DFT results

formula; symmetry; case; method; result; experiment
Hf₂Pd₂In; P4₂/mnm, tetragonal; non-spin-polarized; DFT (r2SCAN); E_f -0.69 eV atom⁻¹; -
Mg₃BN₃; P6₃/mmc, hexagonal; -; DD-r²SCANH; minimum direct energy gap less the fundamental gap with the dielectric-dependent hybrid DD-r²SCANH 0.00 eV; -
double half-Heusler Ti2FeNiSb2; I-42d; -; DFT-PBE; computed band gap 0.64 eV; -
Sr₃TaAs₃O; R3m, rhombohedral; -; DFT-PBE; E_f -1.33 eV atom⁻¹; -
Li₇Ti₁₀Ni₁₁Al₁₁; Pmm2, orthorhombic; -; DFT (r2SCAN); E_f -0.49 eV atom⁻¹; -
SiO2; P-4m2; -; DFT-PBE; computed smallest valence-to-conduction band separation at the same k-point 5.57 eV; SiO2 (P42/mnm): optical gap 8.75 eV (single crystal, 290 K, optical absorption threshold)
Na₇Sb₆S₁₃; P1̄, triclinic; -; r²SCAN+rVV10; "volumetric mass density 3.70 g/cm³; ΔE vs. competing phases 27 meV/atom; cohesive energy of the solid 3.29 eV atom⁻¹; total DOS at the Fermi energy 0.18 per eV per atom"; -
ZrW₈Al; P4/m, tetragonal; -; DFT-PBE; mean atomic volume 16.5 A^3/atom; -
NaPS₃; Cc, monoclinic; -; DFT (r2SCAN); E_f -0.69 eV atom⁻¹; -
Hf₃GeN; Cmcm, orthorhombic; -; r²SCAN+rVV10; mean atomic volume 16.0 A^3/atom; -
BiSnO₂I; Cmcm, orthorhombic; -; hybrid DFT (HSE06); "computed smallest valence-to-conduction band separation at the same k-point 2.50 eV; volumetric mass density 7.49 g/cm³"; -
MgNiN; P4/mmm, tetragonal; -; DFT (r2SCAN); magnetization M 0.00 μB per atom; -
YAcS3; Pnma; -; DFT (r2SCAN); E_f -2.48 eV atom⁻¹; -
CsLaSe₂; R3̄m, rhombohedral; -; hybrid DFT (HSE06); magnetization M 0.00 μB per atom; -
ordered Mg₀.₂₅Cd₀.₇₅Se; I4̄2m, tetragonal; -; r²SCAN+rVV10; computed smallest valence-to-conduction band separation at the same k-point 1.56 eV; -
CuMn2InTe4; I-42m; double counting: following, kelvin: 600; PBEsol+DMFT at 600 K; magnetic-ion PDOS normalized to the total DOS at the poorer DMFT gap edge (0 when the gap is absent or determined by a wide band) 9 %; -
Y₃Ni₂; Cmmm, orthorhombic; non-spin-polarized; DFT (r2SCAN); E_f -0.27 eV atom⁻¹; -
D022 TiAl₃; -; -; DFT (r2SCAN); "shear modulus μ 97 GPa; elastic modulus 228 GPa"; shear modulus 93 GPa (tI8, polycrystal, average of single-crystal constants), Young's modulus 215 GPa
PtSi₂O₆; P1̄, triclinic; -; r²SCAN+rVV10; mean atomic volume 12.3 A^3/atom; -
trirutile-type LiV₂F₆; -; -; r²SCAN+U; magnetization M 0.56 μB per atom; -
RbPF6; Fm-3m; -; DFT (r2SCAN); magnetization M 0.00 μB per atom; -
BaAl₂Si₂; I4/mmm, tetragonal; -; DFT (r2SCAN); mean atomic volume 22.3 A^3/atom; BaAl2Si2 (Pnma): volume 23.16 Å³/atom (298 K, diffraction)
TlCd(NO₂)₃; Cm, monoclinic; -; G0W0 with spin-orbit coupling; computed band gap 5.19 eV; -
NdAuSn; F4̄3m, cubic; -; DFT-PBE; E_f -0.85 eV atom⁻¹; -
LiBO₂; I4̄2d, tetragonal; -; hybrid DFT (HSE06); magnetization M 0.00 μB per atom; -
Cs₃Ru₂I₉; R3m, rhombohedral; -; r²SCAN+rVV10; magnetization M 0.00 μB per atom; -
NaClO4·H2O; C2/c; -; evGW0; computed band gap 10.43 eV; -
YPtGe; P-62m; -; DFT (r2SCAN); mean atomic volume 19.0 A^3/atom; -
Tl2CdSnS4; P4/nbm; -; DFT (r2SCAN); magnetization M 0.00 μB per atom; -
KMoF₄; C2/m, monoclinic; -; hybrid DFT (HSE06); computed smallest valence-to-conduction band separation at the same k-point 3.72 eV; -
L12 Pt₃In; -; -; DFT (r2SCAN); E_f -0.43 eV atom⁻¹; -
TlCl₃; Fdd2, orthorhombic; -; DFT (r2SCAN); magnetization M 0.00 μB per atom; -